First-principles data

Calculations on ZrSi2 (space group Cmcm) with DFT (PBEsol) yield a bulk modulus B0 of 135 GPa.
Calculations on NbTaN2 (space group P4/mmm) with DFT (PBEsol) yield a bulk modulus B0 of 346 GPa.
Calculations on In2Zn (space group Fm-3m) with WC yield a bulk modulus B0 of 50 GPa.
Calculations on LiNa7S4 (space group P-43m) with DFT-LDA yield a bulk modulus B0 of 34 GPa.
Calculations on Al5CuMoW (space group P4/mmm) with r2SCAN meta-GGA yield a bulk modulus B0 of 163 GPa.
Calculations on SnTiC2 (space group P-4m2) with PET-MAD-S 1.6 (machine-learned potential) yield a bulk modulus B0 of 147 GPa.
With PET-OMAD-S (machine-learned potential), we obtain for NaCl-type rubidium bromide a bulk modulus B0 of 12 GPa. When it is measured, the bulk modulus is 16 GPa (4.2 K).
Calculations on ScP (scandium phosphide) (space group Fm-3m) (with the lattice vectors of ScAs) with PET-OMat-S (machine-learned potential) yield a bulk modulus B0 of 64 GPa.
With DFT (PBEsol), we obtain for K2PdBr4 (potassium tetrabromopalladate(II)) (space group P4/mmm) a bulk modulus B0 of 12 GPa.
With PET-OMAD-S (machine-learned potential), we obtain for LiBa (space group Pm-3m) a bulk modulus B0 of 10 GPa.
Calculations on Cu2MoTi (space group Pmmm) with PET-OMat-S (machine-learned potential) yield a bulk modulus B0 of 158 GPa.
With DFT (PBEsol), we obtain for Bi (bismuth) (space group Im-3m) a bulk modulus B0 of 59 GPa. In experiments on Bi (R-3m), the bulk modulus is 30 GPa.